First-principles data

amorphous mixed oxide of indium, gallium and zinc in the atomic proportions 2:1:3, O atom (bonded to 2 In and 1 Ga; to 2 In, 1 Ga and 1 Zn without the defect; 3.03 Å from the defect) at interstitial H (charge -1; as H on metal; nearest metals Zn at 1.6 Å, Zn at 1.7 Å, Ga at 2.5 Å, Zn at 2.5 Å and Ga at 3.0 Å) / r²SCAN (remark: not checked against measurements; a learned potential made the glass; usually not the lowest form at this charge; without the cell's charged background, about 0.2 eV higher per unit of positive charge; with the core hole its sign may differ) / initial-state O 1s core-level binding energy shift relative to the O average in the defect-free film -0.06 eV / initial-state chemical shift of the O 1s XPS binding energy from the same atom's defect-free value 0.01 eV
interstitial O near the interface of Al2O3 on cation-terminated In0.5Ga0.5As(001), 6.0 Å into the In0.5Ga0.5As from interface 2, the lower cation-terminated (001) face of In0.5Ga0.5As against Al2O3, bonded to 1 As + 1 Ga + 1 In at charge +2, bonded to 2 Ga + 2 In at charge -2 / HSE (remark: one site in one model; its depth differs with its charge) / net spin moment of the cell at charge +2 0.00 Bohr magnetons / d_min of the O atom (bond to As, q = +2) 1.823 Å / Q(O) from IAO analysis, charge state +2 -0.76 e
clean Si(111)(2×2), adatom–rest-atom model, surface Si atom (bonded to 3 Si, and to B of the adsorbate; 1.2 Å below the adsorbate-free surface's top heavy atom) beside reacted BCl3 (split into BCl2 (on Si) and Cl (on Si)), coverage 0.65 per nm² / HSE06 ΔSCF on r2SCAN+rVV10 geometries (remark: its lab check passed, but had no case like this; the real surface's full reconstruction is left out; other products may be lower) / E_B(Si 2p3/2) (adsorbate-free surface E_vac = 0, calibrated to one experimental line) 103.97 eV / ΔBE(Si 2p3/2) vs. the substrate peak -0.14 eV
h-BN (space group P63/mmc), B on N's site next to B on N's site, at the measured lattice, charge +1, spin 1/2, about Cs symmetry, nucleus: B with 2 N at 1.41 to 1.42 Å and 1 B at 1.62 Å, 1.62 Å from the atom with the most spin, mean of 2 alike / r2SCAN on HSE06 geometries (remark: in a test radical the isotropic part was over 25% off the all-electron value) / a_iso(¹¹B) -12.3 MHz / dipolar hyperfine coupling T of ¹¹B (A∥ = a_iso + 2T) -0.95 MHz
hydroxylated wurtzite ZnO(10-10) slab with surface densities of 3.0 terminal OH, 3.0 bridging OH and 3.0 H2O per nm², F atom (in F5W; bonded to W; accepting an H bond from O; one of 4 alike) of the adsorbed product of the step O-H* + WF6 → O-WF5* + HF, coverage 0.75 per nm² / r2SCAN on r2SCAN+rVV10 geometries (remark: the product may have lower forms; less sure, as electrons probably drifted into a level that the hole pulls down) / net Bader charge of the core-ionized fluorine atom, core-hole charge included 0.03 e / Bader electron gain ΔN of the adsorbate in response to core ionization (overestimates the transferred charge) 0.19
amorphous mixed oxide of indium, gallium and zinc in the atomic proportions 1:1:4, O atom (bonded to 2 In, 1 Ga and 1 Zn; 3.40 Å from the defect) at interstitial H (charge +1; as a hydroxyl; nearest metals Zn at 2.4 Å, In at 2.5 Å, Zn at 2.5 Å, In at 2.6 Å and Zn at 2.7 Å) / r²SCAN (remark: such values missed their lab check; a learned potential made the glass; includes a lasting rearrangement of the glass; the sign means little, as η is near 1) / ¹⁷O quadrupolar coupling constant C_Q 1.41 MHz / asymmetry η_Q of the quadrupole coupling tensor 0.98
InGaZnO4 in the amorphous phase, O vacancy holding one H (charge 0; as H on metal; the missing O was bonded to 3 In and 1 Zn; nearest metals Zn at 1.8 Å, In at 1.9 Å, In at 2.3 Å, In at 2.3 Å and Ga at 3.5 Å) / LAK on r2SCAN geometries (remark: not checked against measurements; a learned potential made the glass; it may ionize in a larger cell; this form is never the stable one in HSE06) / rms width of the whole ESR spectrum from In, Ga and H hyperfine coupling 425.8 mT / rms width of the whole ESR spectrum from In, Ga and H hyperfine coupling with the dominant nucleus omitted 41.1 mT / spin-density participation ratio normalised to a cell of about 170 atoms 0.044
bare Ru(0001), band of the antisymmetric deformation of CH3 bonded to Ru and Si (mixed with the antisymmetric deformation of CH3 bonded to Si; the higher in wavenumber of 2 such; 2 modes per cell) at the reacting site before the step SiMe3* → SiMe2* + Me* (earlier: SiMe3(NMe2) dissociates at its bond to NMe2), 1.0 nm² cell / r2SCAN+rVV10 (remark: not checked against measurements) / absolute IR intensity A per cell (E-field perpendicular to the surface) 1.2 km/mol
dicobalt hexacarbonyl tert-butylacetylene adsorbed on bare Ta(110), coverage 0.81 per nm², reacted: split into Co2C12H9O6 (on Ta) and H (on Ta), 1 C-H bond opened / vdW-DF2 (remark: the same calculation in r2SCAN+rVV10 missed its lab check; other products may be lower) / energy of reactive adsorption from the gas phase, negative for exothermic adsorption -7.66 eV
cubic scandia (space group Ia-3, No. 206), (Mg(Sc)–Mg(Sc)) defect complex, in its lowest form at each charge / DD-r2SCAN (remark: the pair may not be bound; not checked against measurements) / (0/2-) transition level above the valence band 1.80 eV / rate of change with pressure of E_T − E_V for the (0/-2) level 5 meV/GPa / shift per unit pressure of the (0/-2) trap depth measured from the conduction band edge, E_C − E_T 3 meV/GPa
Al7BN8 (space group Cm, No. 8), K(i), an ordered alloy / G₀W₀@r2SCAN + r2SCAN relaxation energies (remark: a lower state may be missing; the guest may have taken a host atom's site; the carriers may be the host's own; the host's gap may be too narrow; not converged with the cell's size; not checked against measurements) / (1+/0) donor level above the valence band 4.12 eV
wurtzite beryllia (space group P63mc, No. 186), v(Be), net spin 3 μB at charge +1 and 2 μB at charge 0 / HSE / configuration coordinate displacement ΔQ for the +1/0 transition 0.91 amu^½ Å / maximum ionic displacement between the +1 and 0 charge states 0.11 Å
[Al(C8H4O4)(H2O)4]⁺ cation in water, octahedral, singlet, ligand bound by 2 carboxyl O; ligand, in any protonation state: phthalate / B3LYP-D4/C-PCM with 12 explicit outer waters / avg. d(Al–O_carboxyl) 1.853 Å / average Al–OH₂ bond length 1.927 Å / number of hydrogen bonds donated to outer-sphere water molecules 8 / no. of H-bonds accepted from outer H₂O 3
Al6 cluster adsorbed on clean RuO2(110), lowest heaped or upright form / GGA-PBEsol (remark: the slab's magnetism may be an artefact) / minimum Al–Al distance within the cluster 2.51 Å / min. distance to a surface oxygen atom 1.76 Å / overall charge state of the cluster from Bader charge analysis 7.95 e / total Hirshfeld spin moment of the cluster 0.0 Bohr magnetons / cluster–substrate binding energy excluding the relaxation of the detached cluster (positive = bound) 16.86 eV
gas-phase dissociation BMe3(SMe2)⁻ (in loosely held pieces) → BMe2(SMe2)⁻ (as loosely held pieces) + CH3 / ωB97M-V//ωB97X-D3(BJ) (remark: not checked against measurements; the ion is at best metastable; a dipole-bound anion wouldn't show in this basis) / ΔE of dissociation at 0 K 2.57 eV
interstitial H in amorphous In-Ga-Zn oxide (In:Ga:Zn = 3:1:2), 168-atom sample no. 7 / r2SCAN + transition-state theory (remark: a learned potential made the glass; the activation energy is too high, to judge by measurements) / common logarithm of the pre-exponential diffusion constant D₀ in cm² s⁻¹, charge state +1, 100 to 400 °C -0.7
silicon on the carbon site near the interface of SiO2 with the polar faces of 4H-SiC (model 3), 0.7 Å into the 4H-SiC from interface 1, the Si face, (0001), of 4H-SiC against SiO2, at a site bonded to 4 Si / HSE (remark: one site in one model) / net spin moment of the cell at charge 0 0.00 Bohr magnetons / d_min of the Si atom (bond to O, q = 0) 1.648 Å / Q(Si) from IAO analysis, charge state 0 1.06 e
hexagonal lanthana (space group P-3m1, No. 164), Y(La), charge +1, spin 1/2, about C1 symmetry, nucleus: O with 5 La at 2.77 to 2.85 Å, 1 Y at 2.92 Å and 6 O at 2.96 to 3.14 Å, with the most spin / r2SCAN on HSE06 geometries / electric quadrupole interaction constant eQV_zz/h of O-17 -12.7 MHz / atomic spin population (Voronoi partitioning) 0.698 electrons
Al(N(CH3)2)3F* ⟶ Al(N(CH3)2)3* + F* over Al-terminated D023-ZrAl3(110) / r2SCAN+rVV10//rev-vdW-DF2 (remark: the same calculation in rev-vdW-DF2 missed its lab check) / intrinsic activation energy of the surface step, from the adsorbed reactant 0.58 eV
MgF2 (space group P42/mnm), rutile-type structure / RPBE / a 4.770 Å / unit cell dimension c 3.125 Å; vs observed: a = 4.625, c = 3.052 Å (diffraction)
hydroxylated monoclinic ZrO2(-111), with 4.5 bridging OH per nm², ordered monolayer of the silanetriol C10H7F17O3Si (O-H* + R-Si(OH)3 → O-Si(OH)2R* + H2O, R = 1H,1H,2H,2H-perfluorodecyl), 2.25 molecules per nm², 1 per cell / rev-vdW-DF2 (remark: not checked against measurements; the silanes aren't cross-linked; protons moved, so the layer isn't quite the equation's product; includes a rearrangement of the surface) / reaction energy per molecule relative to the uncoated surface and gas-phase molecules (negative = favorable) -2.18 eV / SAM formation energy per area vs the unfunctionalized surface and gas-phase precursor (favorable when negative) -4.9 eV/nm²
[Ce(C5H8NO2)(H2O)7]2+ cation in aqueous media, tricapped trigonal prismatic, doublet, ligand bound by 1 amine N and 1 carboxyl O; ligand, in any protonation state: L-prolinate / ωB97M-V/SMD//B3LYP-D4 with 12 explicit outer waters / summed IAO partial charge of the outer waters 0.45 e
Rh(MeCp)(chd) adsorbed on Rh(111) precovered with 7.6 CO per nm², 1.57 nm² cell, chd: 1,3-cyclohexadiene / rev-vdW-DF2 (remark: this method missed its lab check on clean surfaces) / binding energy to the surface (negative if bound) -2.09 eV / adsorption energy difference from the bare surface (positive if weaker) -0.74 eV
amorphous SiOₓ with x = 1.5 (modelled as Si44O66), reaction Si-O + H2 → Si-H + H-O of one molecule with one Si-O bond, at one 1.62 Å bond picked as typical, with the attacked Si bonded to 3 O and 1 Si, and the leaving O to 2 Si at an angle of 148° to the bond / rev-vdW-DF2 on r2SCAN+rVV10 geometries (remark: not checked against measurements; the glass is a bond-switching model) / pre-reactive complex energy relative to the separated reactants (free molecule and empty glass) 0.00 eV